MACE-MPA-0 (machine-learned potential) gives orthorhombic VFeCoNi in Pmmm (remark: without LO-TO splitting) a highest phonon wavenumber at q = 0 (without LO–TO splitting) of 280 1/cm. In experiments on unstrained Li2Si3O7 (Pbcm), the volume is 11.95 Å³/atom (298 K, diffraction). hybrid DFT (HSE06) gives Li2Si3O7 in Pbcm (+1.6% uniaxial strain along [100]) a cell volume per atom of 12.1 A^3/atom. Measurements on unstrained Co0.75Mn0.25 (alloy, Fm-3m) find a saturation moment per atom of 0.5 μB (magnetisation). BEEF-vdW gives hexagonal MnCo₃ in P6₃/mmc (biaxially strained by -2% in the (0001) plane) a total magnetic moment per atom of 0.47 μB/atom. DD-RSH-CAM gives PICl6 in P-421m (at 8 GPa) a theoretical minimum direct energy gap of 4.858 eV and a median ħω of optical transitions of 10.23 eV. EV93 predicts that tetragonal CrPt₄ in I4/m (remark: not the ground state) has a total magnetic moment per atom of 0.53 μB/atom. r2SCAN+SOC predicts that La2SbTe in Cmme has a density of states within about 0.4 eV of the Fermi energy of 0.494 states/eV per atom. rev-vdW-DF2 predicts that monoclinic YLuCl₂Br₄ in C2 has a cell volume per atom of 32.5 A^3/atom. LDA+SOC predicts that rhombohedral Rh₄CoSi₂ in R3̄m has a density of states within about 0.2 eV of the Fermi energy of 1.045 states/eV per atom, a largest atomic spin magnetic moment of 1.567 Bohr magnetons and a largest orbital moment magnitude on any atom of 0.175 Bohr magnetons. hybrid DFT (HSE06) gives rhombohedral Sr₂PI in R3̄m a cell volume per atom of 34.8 A^3/atom. PET-MAD-S 1.6 (machine-learned potential) gives orthorhombic Ge₄SSeTe₂ in Fmm2 a cell volume per atom of 25.3 A^3/atom. BEEF-vdW predicts that Ag2CO3 in P21/m (-1.5% uniaxial strain along [100]) has an electron band mass of 0.70 m0. Experimentally, Ti3Au (Pm-3m) has a volume of 17.83 Å³/atom (diffraction). DFT (PBEsol) gives alpha-Ti₃Au in Pm3̄m a cell volume per atom of 16.3 A^3/atom. optB86b-vdW predicts that rhombohedral CsNaTlBi in R3m (remark: doubtful: it includes the strain energy of another functional's geometry) has a ΔH_f of -0.31 eV atom⁻¹. DFT-LDA predicts that tetragonal SiSSe in I4̄m2 has a cell volume per atom of 21.7 A^3/atom. DFT (r2SCAN) predicts that orthorhombic Hg₂ZnSSe₂ in Cmc2₁ (remark: doubtful: the gap is so narrow that the bands may be inverted) has a directionally averaged hole effective mass (harmonic mean) of 0.077 m0. DD-RSH-CAM predicts that tetragonal LiO₂Br in P4₂/ncm (biaxially strained by +2.4% in the (001) plane) has a theoretical energy band gap of 5.16 eV.